Task: estimate the HSE06 hybrid DFT result for K2Mg2Si2O7 (space group P-31m).
Answer: computed band gap 7.08 eV

Task: estimate the DD-RSH-CAM with spin-orbit coupling result for Tl$_8$S$_3$Cl$_2$ (space group #12).
Answer: computed band gap 1.15 eV

Task: estimate the r2SCAN meta-GGA result for Cu$_2$ZnSnTe$_3$Se (space group #1).
Answer: computed band gap 0.09 eV

Task: estimate the DD-r2SCANH with spin-orbit coupling result for HgZnSe2 (space group I-42d).
Answer: computed band gap 0.97 eV

Q: What does HSE06 hybrid DFT give for InSb$_2$Se (space group #12)?
A: The computed band gap is 0.21 eV.

Q: What does r2SCAN+U give for NiTeO$_4$ (space group #109)?
A: The computed band gap is 0.19 eV.

Task: estimate the HSE06 hybrid DFT result for B-tantala.
Answer: computed band gap 4.73 eV
Measurements on Ta2O5 (phase not stated) find a band gap of 3.85 eV (crystalline).

Q: What does HSE06 hybrid DFT give for Li$_2$MgH$_4$ (space group #55)?
A: The computed band gap is 4.56 eV.

Task: estimate the HSE06 hybrid DFT result for Ag$_2$GeS$_3$ (space group #14).
Answer: computed band gap 2.14 eV
As measured, Ag2GeS3 (Cmc21) has an optical gap of 2.04 eV (extrapolated as for an indirect gap, at an unstated temperature, by diffuse reflectance, on a polycrystalline sample).

Q: What does G0W0 with spin-orbit coupling give for ordered Mg$_{0.5}$Hg$_{0.5}$Te (space group #160)?
A: The computed band gap is 0.88 eV.

Task: estimate the G0W0 with spin-orbit coupling result for Ca$_5$In$_2$Sb$_6$ (space group #55).
Answer: computed band gap 0.73 eV
In experiments on it, the band gap is 0.64 eV (orthorhombic).

Q: What does r2SCAN meta-GGA give for Ca$_3$Ge$_2$O$_7$ (space group #36)?
A: The computed band gap is 3.47 eV.

Task: estimate the DD-r2SCANH with spin-orbit coupling result for Zn3In2F8 (space group R-3m).
Answer: computed band gap 4.80 eV

Task: estimate the HSE06 hybrid DFT result for Pb2Bi2Se5 (space group P-3m1).
Answer: computed band gap 0.92 eV

Task: estimate the HSE06 hybrid DFT result for Mg$_2$SnGeN$_4$ (space group #7).
Answer: computed band gap 3.05 eV

Task: estimate the r2SCAN meta-GGA result for ordered Ba$_{0.8}$Sr$_{0.2}$O (space group #166).
Answer: computed band gap 2.55 eV

Task: estimate the r2SCAN meta-GGA result for hcp dysprosium (space group #194) (remark: 4f levels left out).
Answer: computed band gap 0.00 eV
When it is measured, the band gap is 0 eV (a metal, no gap).

Q: What does HSE06 hybrid DFT give for CsYZnTe$_3$ (space group #63)?
A: The computed band gap is 2.11 eV.

Q: What does DD-r2SCANH give for CaSc2O4 (space group Pnma)?
A: The computed band gap is 6.23 eV.

Q: What does r2SCAN meta-GGA give for Sr$_3$Zn$_3$In$_2$ (space group #63)?
A: The computed band gap is 0.00 eV.

Task: estimate the r2SCAN meta-GGA result for V$_8$AlC$_4$ (space group #12).
Answer: computed band gap 0.00 eV

Task: estimate the HSE06 hybrid DFT result for CaBi$_4$O$_9$ (space group #13).
Answer: computed band gap 2.16 eV

Task: estimate the r2SCAN0 result for YZrF$_7$ (space group #4).
Answer: computed band gap 9.77 eV

Q: What does r2SCAN+rVV10 give for ZnMoO4 (space group P2/c)?
A: The computed band gap is 2.49 eV.
Experiment gives ZnMoO4 (P2/c) a band gap of 3.17 eV (powder, diffuse reflectance).

Task: estimate the r2SCAN meta-GGA result for Hf$_8$Ni$_4$N (space group #74).
Answer: computed band gap 0.00 eV

Q: What does r2SCAN meta-GGA give for BiIrTe (space group #198)?
A: The computed band gap is 0.66 eV.

Task: estimate the r2SCAN meta-GGA result for YSc$_4$Se$_6$ (space group #63).
Answer: computed band gap 0.00 eV

Task: estimate the DD-r2SCANH result for cubic calcium fluoride.
Answer: computed band gap 12.77 eV
In experiments on it, the band gap is 12.6 eV.

Task: estimate the HSE06 hybrid DFT result for Sr$_2$BiRhO$_6$ (space group #12).
Answer: computed band gap 0.95 eV

Task: estimate the r2SCAN+rVV10 result for chalcopyrite copper indium telluride.
Answer: computed band gap 0.46 eV
In experiments on it, the band gap is 0.95 eV.

Task: estimate the r2SCAN+rVV10 result for cadmium diarsenide (space group #98).
Answer: computed band gap 0.61 eV
Measurements on CdAs2 (I4122) find a band gap of 1.0 eV (298 K).

Q: What does B3LYP give for MgBeSn$_2$As$_4$ (space group #82)?
A: The computed band gap is 1.36 eV.